Calculated properties

EuSmPt2Ge2 in Pmmn | PBE+U | E_f: -0.97 eV/atom
chromium monophosphide in P6₃/mmc, no. 194 | MACE-MPA-0 (machine-learned potential) | E_f: -0.12 eV/atom; vs lab value: CrP (Pnma): formation enthalpy -124 kJ/mol, or -0.643 eV per atom (give or take 0.044, at 298 K, by chemical transport)
KMn2As2 in I4/mmm | PBE (remark: not the ground state) | E_f: -0.34 eV/atom
WTi4C5 in R-3m | LDA (remark: doubtful: it includes the strain energy of another functional's geometry) | E_f: -0.80 eV/atom
PbAl₂ZrO₆ in R32, no. 155 | SevenNet-l3i5+D3(BJ) (machine-learned potential) | E_f: -2.61 eV/atom
HfPtSe₂Te₂ in P3m1, no. 156 | rVV10 | E_f: -0.66 eV/atom
HfPtSSe3 in P3m1 | r²SCAN+rVV10 (remark: doubtful: it includes the strain energy of another functional's geometry) | E_f: -1.08 eV/atom
ordered WSe₀.₅Te₁.₅ in P3m1, no. 156 | rev-vdW-DF2 | E_f: -0.16 eV/atom
ordered Ga₀.₄Al₀.₆As₀.₈Sb₀.₂ in R3m, no. 160 | SevenNet-0 (machine-learned potential) | E_f: -0.38 eV/atom
Ti2CuAl in Pmmm | PBE | E_f: -0.23 eV/atom
molybdenum dioxide, sheet | PBEsol | E_f: -2.03 eV/atom
LiBeBi in P6₃/mmc, no. 194 | PET-MAD-S 1.6 (machine-learned potential) | E_f: -0.04 eV/atom
ZnBC in P-6m2 | r²SCAN | E_f: 0.26 eV/atom
SnGe₂Te₃ in Immm, no. 71 | WC | E_f: -0.16 eV/atom
Mo₄N₃ in I4/mmm, no. 139 | MACE-MPA-0 (machine-learned potential) | E_f: -0.25 eV/atom
WMoN2 in P3m1 | PET-OMAD-S (machine-learned potential) | E_f: -0.52 eV/atom